Simulation summary

Calculations on monoclinic CuF2 (space group P21/c) with r2SCAN+rVV10 yield a spin moment at the Cu site of 0.74 Bohr magnetons. Measurements on it find an ordered moment of 0.75 μB (for Cu, at 1.9 K, by neutron diffraction, on a powder).

With vdW-DF3-opt2, we obtain for calcite-type cobaltous carbonate (remark: in its own antiferromagnetic order) a net magnetization of 0.00 μ_B/atom.

With r2SCAN meta-GGA, we obtain for claudetite I (diarsenic trioxide) a V/N of 16.3 Å3/atom. Measurements on it find a volume of 15.74 Å³/atom (diffraction).

Calculations on Ca2MgSi2O7 (space group P-421m) with r2SCAN+D3 yield a static εr of 10.2. In the lab, it shows a static permittivity of 7.97 (along c, two-terminal capacitance at 1 MHz).